Computed values

## PON [#5]
DD-r2SCANH results
calculated band gap: 6.57 eV

## VBiBaO5 [#1]
r2SCAN+rVV10 results
calculated band gap: 3.04 eV

## BeBPO4F2 [#43]
r2SCAN0 results
calculated band gap: 9.95 eV

## scheelite-type VHoO4
HSE06 results
remark: 4f levels left out
calculated band gap: 4.31 eV
lab value: VHoO4 (I41/amd): band gap = 3.79 eV (optical absorption)

## Ni9CuO10 [#2]
HSE06 results
calculated band gap: 2.86 eV

## rhombohedral AlLaO3 [#167]
an optimally tuned hybrid with spin-orbit coupling results
calculated band gap: 6.09 eV
lab value: band gap = 5.6 eV (perovskite)

## Nb2ScZnN5 [#166]
r²SCAN results
calculated band gap: 0.00 eV

## Be2SiON2 [#36]
r²SCAN results
calculated band gap: 6.37 eV

## MgSe [P-43m]
DD-RSH-CAM with spin-orbit coupling results
calculated band gap: 4.68 eV
lab value: MgSe (zincblende, F-43m): band gap = 4.0 eV

## HgCs2S2 [#139]
HSE06 results
calculated band gap: 3.11 eV

## AlCu3O6 [#146]
HSE06 results
calculated band gap: 2.16 eV

## OsMn2Tc [#123]
r²SCAN results
calculated band gap: 0.00 eV

## Al2ZnSiO6 [#63]
r²SCAN results
calculated band gap: 4.68 eV

## Li9Al13Cr6O30 [P2/m]
r2SCAN+U results
calculated band gap: 1.98 eV

## WHfO4 [#119]
r²SCAN results
calculated band gap: 0.00 eV

## TiZr3N5 [#36]
r²SCAN results
calculated band gap: 0.00 eV

## pyrite-type OsSe2
r2SCAN+rVV10 results
calculated band gap: 0.00 eV

## ClF·HF [#4]
HSE06 results
calculated band gap: 4.07 eV

## WFeBa3N5 [#51]
r²SCAN results
calculated band gap: 0.79 eV

## Mn2HfAl [Fm-3m]
r²SCAN results
calculated band gap: 0.00 eV

## CsRbSc6In6(NO2)2F40 [Pm]
GW (G0W0 from r2SCAN) results
calculated band gap: 7.90 eV

## Ir3Ni4Ta2Se [#119]
r2SCAN+rVV10 results
calculated band gap: 0.00 eV

## VBi2O4 [#15]
r2SCAN+U+rVV10 results
remark: without spin-orbit coupling
calculated band gap: 0.00 eV

## Nb2SeS2 [P21/m]
r2SCAN+rVV10 results
calculated band gap: 0.00 eV